Calculated properties

compound  symmetry  system  method  result  measured
NiPtGeSi  Pm  -  MACE-MPA-0 (machine-learned potential)  min. optical phonon freq. at Γ (imag. as negative) 68.37 cm^-1  -
MgZnO2  P3m1  P = 5 GPa  GW (G₀W₀@PBE)  calculated direct gap Eg,dir 3.590 eV  MgZnO2 (alloy, P63mc): band gap = 4.5 eV (film)
AuAg2CuIn12  Pmm2  +0.8% isotropic strain within the (100) plane  DFT-r2SCAN  distance from gold to the furthest atom in its first coordination sphere 2.993 Å; strain along the (100) plane normal -0.755 %  -
Nb  Im-3m  -  DFT (LDA)  cell volume per atom 17.0 Å³/atom  volume = 18.07 Å³/atom (diffraction)
cubic lanthanum aluminate  Pm-3m  +2% biaxial (001) strain at constant perpendicular cell length  DFT-PBE  nearest-neighbor distance averaged over all atoms 2.085 Å; shortest Al–X distance (X in the first shell) 1.906 Å; distance from aluminum to the furthest atom in its first coordination sphere 1.944 Å  -
CuAlC2O6  R-3  -  WC  electron effective mass m* 1.21 m₀  -
Ta2NbWMo2  Cmm2  -  DFT-r2SCAN  a 3.221 Å; unit cell dimension b 4.622 Å; c-axis length 13.47 Å; mass per unit volume 13.75 g cm⁻³; nearest-neighbor distance averaged over all atoms 2.758 Å; shortest Nb–X distance (X in the first shell) 2.765 Å  -
PbPSe3  -  two-dimensional crystal  HSE06@PBE  calculated direct gap Eg,dir 2.442 eV  -